DFT results

* Ca2CuO3 (Immm): r2SCAN0 formation energy -2.45 eV/atom
* niggliite (PtSn): PET-OMat (a learned potential that was trained on PBE), at its own relaxed structure and not DFT's formation energy -0.58 eV/atom; vs experimental value: formation enthalpy -117 kJ/mol (give or take 0.022, at 298 K, by direct calorimetry)
* KB3O5 (P21/c): PET-MAD (a learned potential that was trained on r2SCAN), at its own relaxed structure and not DFT's formation energy -2.60 eV/atom; vs experimental value: K2B6O10 (phase not stated): formation enthalpy -1107.4 kcal/mol (polycrystal, 298 K, solution calorimetry)
* delafossite CuGaO2 (R-3m): HSE06 formation energy -1.43 eV/atom
* alpha-GdC2: PBE0 formation energy -0.17 eV/atom; vs experimental value: formation enthalpy -25 kcal/mol, or -0.361 eV/atom (298 K)
* rutile RuO2: optB86b-vdW formation energy -1.19 eV/atom; vs experimental value: formation enthalpy -305 kJ/mol
* Li2MoO3(TeO3) (P21/c): PBE+D3 formation energy -1.84 eV/atom
* α-K2Hg3Sn2S8: B3LYP formation energy -0.59 eV/atom
* Cs2MgSn3Se8 (cesium magnesium tin selenide) (P212121): PBE formation energy -0.76 eV/atom
* Ag5IO6 (R-3c): PBE formation energy -0.14 eV/atom
* D019 YAl3 (P63/mmc): PBE formation energy -0.44 eV/atom; vs experimental value: formation enthalpy -185.6 kJ/mol, or -0.4809 eV/atom (Calvet calorimetry)
* trigonal Cs3Sb2Cl9 (P321): LAK formation energy -1.72 eV/atom
* CaC2-type LuC2 (I4/mmm): vdW-DF-cx formation energy -0.25 eV/atom; vs experimental value: formation enthalpy -117 kJ/mol (298 K)
* zinc blende GaP (F-43m): rev-vdW-DF2 formation energy -0.41 eV/atom; vs experimental value: formation enthalpy -101 kJ/mol
* Ni3Sn-type LaAl3 (P63/mmc): vdW-DF3-opt2 formation energy -0.47 eV/atom; vs experimental value: formation enthalpy -176 kJ/mol (powder, direct calorimetry)
* B33 HfPt (Cmcm): r2SCAN formation energy -1.24 eV/atom; vs experimental value: formation enthalpy -226 kJ/mol (experimental value quoted from Gachon et al.)
* GdPt2 (Fd-3m): MACE-MPA-0 (a learned potential that was trained on PBE), at its own relaxed structure and not DFT's formation energy -1.10 eV/atom; vs experimental value: formation enthalpy -299.9 kJ/mol, or -1.036 eV/atom (powder, direct synthesis calorimetry)
* C15 GdRh2: LAK formation energy -0.68 eV/atom; vs experimental value: formation enthalpy -196.2 kJ/mol, or -0.6778 eV/atom (powder, direct synthesis calorimetry)
* aragonite-type SrCO3: vdW-DF3-opt2 formation energy -2.45 eV/atom; vs experimental value: formation enthalpy -1218 kJ/mol (strontianite, 298 K)
* double perovskite La2MgTiO6: r2SCAN formation energy -3.54 eV/atom
* Cs2CdGe3Se8 (P212121): vdW-DF2 formation energy -0.64 eV/atom
* Ag7PbP3S12 (P21/c): LAK (remark: it relaxed far from the starting structure) formation energy -0.39 eV/atom
* intermetallic CaMg2Bi2 (P-3m1): r2SCAN+D4 formation energy -0.72 eV/atom
* SbAs (R3m): HSE06 formation energy 0.02 eV/atom
* monoclinic B2S3 (P21/c): BEEF-vdW, with its ensemble's spread formation energy -0.45 eV/atom; vs experimental value: formation enthalpy -60.3 kcal/mol (298.15 K, crystalline)
* Na2B8O13 (P21/c): BEEF-vdW formation energy -2.40 eV/atom; vs experimental value: formation enthalpy -5902.8 kJ/mol (298 K)
* LiInS2 (lithium indium sulfide) (Pna21): revPBE+D3 formation energy -0.99 eV/atom
* Tl2SnS3 (thallium tin sulfide) (C2/m): RPBE formation energy -0.41 eV/atom
* SrB4O7 (Pmn21): optB88-vdW formation energy -2.84 eV/atom; vs experimental value: formation enthalpy -3332.6 kJ/mol (orthorhombic, 298 K)
* rhombohedral B4C (R-3m): HSE06+D3 formation energy -0.03 eV/atom; vs experimental value: formation enthalpy -17.1 kcal/mol (298 K)
* TmZn (Pm-3m): optB88-vdW formation energy -0.38 eV/atom
* Li2In2GeSe6 (Cc): PBEsol formation energy -0.67 eV/atom